DFT results

Crystal  Symmetry  System  Method  Remark  Result  experiment
ZnSe  R3m  biaxially strained by -1% in the (0001) plane  PET-OMat-S (machine-learned potential)  -  volume 23 Å³/atom  unstrained ZnSe (F-43m): volume = 22.76 Å³/atom (diffraction)
MgHfZnGa  Pmmm  biaxially strained by +1.5% in the (010) plane  DFT-HSE06  without LO-TO splitting  top zone-centre optical mode 288 cm^-1  -
AgAu5Cd2  I4/mmm  -  DFT-r2SCAN  without LO-TO splitting  top zone-centre optical mode 150 cm^-1  -
Y₄ZnAl  P4/mmm  -  PET-OMat-S (machine-learned potential)  -  incompressibility 49 GPa  -
Al₃PAs₂  Pmm2  -  SCAN0  -  theoretical band gap Eg 2.8 eV  -
InGa₂Al₂P₃Sb₂  Cm  -  BEEF-vdW  -  volume 25 Å³/atom  -
Cd₂SnS₄  I4̄2m  -  DFT-r2SCAN  -  calculated density 4.175 g/cm³; mean nearest-neighbour distance 2.448 Å; lattice parameter a 5.922 Å; c-axis lattice parameter 10.70 Å; mean bond length at the S site for 3-fold coordination 2.502 Å  -
Cs₂LiAuF₆  I4/mmm  applied [110]–[001] shear of +6.75%  DFT-PBEsol  without LO-TO splitting  top zone-centre optical mode 587 cm^-1  -